DFT results

monoclinic ZrO₂, +2.25% (001) biaxial strain by GGA-PBE -> a 5.292 Å, unit-cell edge length b 5.346 Å, lattice parameter c 5.281 Å, crystal density 5.576 g/cm³, mean nearest-neighbor separation 2.124 Å, minimum first-shell distance around O 2.092 Å; vs measured: ZrO2 (P21/c): a = 5.148, b = 5.203, c = 5.316 Å (on the paper's own axes); unstrained ZrO2 (α, monoclinic, P21/c): density 5.68 g/cm³ (293 K)
ferroelectric LiTaO3 [R3c], +1.6% uniaxial strain along [0001], other dimensions held by PET-OMat-S (machine-learned potential) -> energy relative to the unstrained structure 2.252 meV atom⁻¹, uniaxial stress (+ tensile, − compressive) 4.073 GPa
Cs₂CdPbBr₆ [P4/mmm, #123], +3% (100) biaxial strain by GGA-PBEsol -> mean atomic volume 39 Å3/atom
Ta₂WPtSi₄ [Pm, #6] by PET-OMat-S (machine-learned potential) -> lowest zone-center optical phonon frequency (negative if imaginary) 60.46 cm^-1
Si4C3Ge [Cm], +1.2% shear strain between [100] and [010] by GGA-PBEsol -> density of electronic states g(E) within roughly 0.2 eV on either side of the Fermi level 0.146 states/eV per atom
Fe₂Pt₃ [I4/mmm, #139] by WC (remark: doubtful) -> electron spin polarization in an energy window around EF -33.25 %
Mg₄SnGeSi₂O₁₂ [P1, #1] by GGA-PBEsol -> mean atomic volume 12 Å3/atom
gamma-Si₃N₄ [Fd3̄m, #227], +1.6% (110) biaxial strain, out-of-plane dimension fixed by BLYP (remark: doubtful) -> directionally averaged hole effective mass (harmonic mean) 0.753 m0
TiTaSi₄ [F222, #22] by GGA-PBE -> maximum first-shell Ti–neighbour separation r_max 3.231 Å
CdGeN2 [P3m1], +1% biaxial strain in the (0001) plane by GGA-PBE -> mean atomic volume 14 Å3/atom
Zr₃O [P6₃22, #182], +1.5% (101̄0) biaxial strain, out-of-plane dimension fixed by GGA-PBE -> calculated VBM–CBM gap 0.0 eV
Sr₂AlBiO₆ [P4/mmm, #123] by LAK (remark: doubtful: it includes the strain energy of another functional's geometry) -> formation energy -2.4 eV/atom
Pb2TiZrO6 [P4/mmm] by r²SCAN -> calculated smallest valence-to-conduction band gap at the same k-point 2.033 eV
Al₃AsSb₂ [I4̄m2, #119] by rSCAN -> directionally averaged hole effective mass (harmonic mean) 0.211 m0
CuNi [P-6m2] by GGA-PBEsol -> Fermi velocity averaged over the Fermi surface 3.474 10⁵ m/s, directionally averaged bare plasma frequency 5.471 eV, basal-plane Drude plasma energy ħω_p 5.860 eV, ωp ∥ c 4.595 eV, (ρλ)_avg over directions 6.717 10⁻¹⁶ Ω m², resistivity–mean free path product in the basal plane 5.684 10⁻¹⁶ Ω m²
simple cubic Sb by LDA -> mean atomic volume 28 Å3/atom; vs measured: volume 31.55 Å³/atom (diffraction)